In the lab, CoGa2O4 (Fd-3m) shows an optical gap of 3.55 eV (single crystal, melt-grown bulk, ellipsometry). DFT-HSE06 gives cobalt gallate [Imma, #74] a calculated bandgap of 2.62 eV.
Measurements on Ca4Al6WO16 (I-43m) find a = 9.29 Å (diffraction). HSE06+D3 gives Ca4Al6WO16 [I-43m] (remark: D3 may have made this false) a length of lattice vector a of 9.299 Å.
Experimentally, B4C (R-3m) has a = 5.6, c = 12.1 Å. revPBE+D3 predicts that rhombohedral boron carbide has a length of lattice vector a of 5.598 Å and a unit-cell parameter c of 12.007 Å.
AM05 gives delta′-LiAl3 an incompressibility of 70 GPa.
As measured, K2Ce(PO4)2 (I41/amd) has a volume of 15.86 Å³/atom (diffraction). MS2 gives K2Ce(PO4)2 [I4_1/amd, #141] a volume of 16.0 A^3/atom.
Experiment gives Ba3V2O8 (R-3m) a volume of 15.88 Å³/atom (diffraction). r2SCAN+D4 predicts that palmierite-type barium orthovanadate has a volume of 15.8 A^3/atom.
Experimentally, BaCrO4 (Pnma) has a = 9.117, b = 5.526, c = 7.335 Å (powder X-ray diffraction at ambient conditions, on the paper's own axes). HSEsol gives hashemite (barium chromate) a length of lattice vector a of 8.985 Å, a length of lattice vector b of 5.478 Å and a unit-cell parameter c of 7.254 Å.
DFT-HSE06 predicts that GdFe3(BO3)4 [R32] (remark: in its own antiferromagnetic order) has a net spin moment of 0.00 μB/atom.
In the lab, SrO (Fm-3m) shows a formation enthalpy of -592 kJ/mol (NaCl type, 298 K). revPBE gives rock-salt SrO [Fm-3m] an E_form of -2.56 eV/atom.
Experimentally, AgAuTe4 (P2/c) has a highest zone-centre phonon of 158 cm⁻¹ (300 K, polarized Raman). B3LYP predicts that silver gold telluride (AgAuTe4) [P2/c, #13] (remark: without LO-TO splitting) has a top zone-centre optical mode of 172 cm-1.
When FeNi3 (Pm-3m) is measured, the C11 is 246 GPa (298 K) and the C12 is 153.8 GPa (rectangular parallelepiped resonance). optB86b-vdW gives L12 FeNi3 [Pm-3m, #221] a shear modulus (isotropic average) of 102 GPa, an E_iso of 263 GPa, a Poisson's ratio of a randomly oriented polycrystal of 0.292, a c11 of 297 GPa, a c12 of 167 GPa and a c13 of 167 GPa.
In the lab, USi3 (Pm-3m) shows a = 4.03 Å (cubic, X-ray diffraction). DFT-PBEsol gives uranium trisilicide [Pm-3m, #221] a length of lattice vector a of 3.985 Å.